Task: estimate the PET-OMat-S (machine-learned potential) result for gadolinium rhodium phosphide (GdRhP) (#109).
Answer: V/N 19.2 Å^3/atom

Q: What does DFT-PBEsol give for silver bismuth oxide (Ag3BiO4) (#38)?
A: The electronic DOS in a window of about ±0.4 eV centered on the Fermi energy is 0.551 states/eV per atom and the ΔE vs. I-42m order is -15.22 meV per atom.

Task: estimate the hybrid DFT (HSE06) result for gadolinium tin sulfide (Gd3SnS) (#221).
Answer: net magnetization 4.54 μB per atom

Task: estimate the DFT-PBEsol result for Li10SiP2Se12 (#105) (-1% strain applied along the [100] axis).
Answer: V/N 21.5 Å^3/atom

Q: What does DFT-PBEsol give for CoIn2 intermetallic (#70) (10 GPa)?
A: The V/N is 16.3 Å^3/atom.
As measured, CoIn2 (Fddd) at ambient pressure has a volume of 18.46 Å³/atom (diffraction).

Task: estimate the DFT (LDA) result for Li3SbSe4 (#139).
Answer: calculated electronic band gap 0.00 eV

Task: estimate the r²SCAN+rVV10 result for Mg3Be2Se2Te3 (#160) (-1% equibiaxial strain in (0001)).
Answer: V/N 25.8 Å^3/atom

Task: estimate the hybrid DFT (HSE06) result for Ba2Ag4InSn3 (P-4m2).
Answer: enthalpy of formation -0.39 eV/atom

Task: estimate the AM05 result for lead mercury tin telluride (Pb2HgSnTe4) (#160) (remark: doubtful: it includes the strain energy of another functional's geometry).
Answer: enthalpy of formation -0.29 eV/atom

Q: What does DFT (LDA) give for HfPtIn5 intermetallic (#123)?
A: The electronic DOS in a window of about ±0.2 eV centered on the Fermi energy is 0.446 states/eV per atom.

Q: What does TASK give for nickel aluminum selenide (Ni5AlSe2) (#139) (+1.5% equibiaxial strain in (001))?
A: The electronic DOS in a window of about ±0.2 eV centered on the Fermi energy is 0.552 states/eV per atom.

Task: estimate the SCAN+rVV10 result for zinc cadmium arsenide (ZnCdAs8) (#2).
Answer: electronic DOS in a window of about ±0.2 eV centered on the Fermi energy 0.059 states/eV per atom

Q: What does DFT-PBEsol give for niobium manganese telluride (NbMn3Te4) (#215)?
A: The crystallographic density D_x is 5.889 g/cm3, the average distance from each atom to its closest neighbor is 2.667 Å, the a-axis length is 6.005 Å and the average Mn-site bond length (6 nearest neighbors) is 2.771 Å.

Task: estimate the rVV10 result for tantalum platinum selenide (TaPt3Se8) (#12) (+0.8% strain applied along the [001] axis).
Answer: V/N 22.8 Å^3/atom

Q: What does DFT-PBEsol give for Co2Pt2Ni intermetallic (#44)?
A: The net magnetization is 0.98 μB per atom.

Q: What does hybrid DFT (HSE06) give for Au4Ag2Cd3 intermetallic (#12) (remark: doubtful)?
A: The electronic DOS in a window of about ±0.2 eV centered on the Fermi energy is 0.240 states/eV per atom.

Q: What does MACE-MPA-0+D3(BJ) (machine-learned potential) give for AlGa7Te3Se5 (#156)?
A: The wavenumber of the lowest-lying optical phonon at the Brillouin zone centre (negative if imaginary) is 15.02 cm⁻¹.

Task: estimate the DFT-PBEsol result for aluminum indium sulfide (AlIn3S4) (#12) (Cm site ordering, fraction of unlike pairs = 50%).
Answer: V/N 22.5 Å^3/atom

Q: What does RPA@PBEsol give for cobalt nickel ruthenium silicide (CoNi4Ru2Si4) (#156) (remark: doubtful: it includes the strain energy of another functional's geometry)?
A: The enthalpy of formation is -0.27 eV/atom.

Task: estimate the rev-vdW-DF2 result for SeO2 (#19) (sheared by +1.2% between the [100] and [001] axes).
Answer: orientationally averaged effective hole mass (harmonic average) 3.997 m0, strain-induced change in total energy 0.120 meV per atom and stress in shear 0.206 GPa

Task: estimate the DFT-PBEsol result for CoCu2 intermetallic (#11) (remark: not the ground state).
Answer: average Co-site bond length (12 nearest neighbors) 2.488 Å

Q: What does evGW0@r²SCAN give for barium silver aluminum fluoride (BaAgAlF6) (#149) (1.5 GPa)?
A: The calculated lowest direct bandgap is 7.196 eV.

Q: What does hybrid DFT (HSE06) give for Cs6H4ClF (#12)?
A: The enthalpy of formation is -0.91 eV/atom.

Q: What does hybrid DFT (HSE06) give for MnSrTeO6 (#149)?
A: The calculated electronic band gap is 4.02 eV.

Q: What does HSEsol give for InSeI (#156) (at the lattice parameters of InSeBr)?
A: The calculated electronic band gap is 1.96 eV.

Q: What does DFT (r2SCAN) give for Cu2SrSiS4 (#121)?
A: The E_onset (α = 10 μm⁻¹) is 2.830 eV, the power reflection coefficient at 589 nm is 22.96 %, the index of refraction at 589 nm is 2.840, the imaginary part of the refractive index at 589 nm is 0.005, the index of refraction at 193 nm is 2.651 and the imaginary part of the refractive index at 193 nm is 1.542.

Q: What does DFT-PBEsol give for vanadium molybdenum oxide (V2MoO6) (#162)?
A: The V/N is 10.0 Å^3/atom.

Task: estimate the AM05+U result for holmium cesium selenide (HoCsSe2) (#166) (remark: doubtful: the run may have ended in a false, metastable or unconverged electronic or spin state).
Answer: net magnetization 0.97 μB per atom

Task: estimate the vdW-DF result for lithium cadmium indium selenide (LiCd2InSe4) (#121) ((001) plane strained biaxially by +3%, remaining dimensions unchanged).
Answer: m_e* 0.14 m0

Q: What does r²SCAN+rVV10 give for Zn3In3Si2TaO14 (#150) (remark: doubtful: it includes the strain energy of another functional's geometry)?
A: The enthalpy of formation is -2.23 eV/atom.

Q: What does MACE-MPA-0 (machine-learned potential) give for Ge2O3 (#148) (remark: doubtful: it includes the strain energy of another functional's geometry)?
A: The enthalpy of formation is -1.62 eV/atom.

Task: estimate the DFT-PBEsol result for nickel niobium germanide (Ni2NbGe2) (#139).
Answer: V/N 13.7 Å^3/atom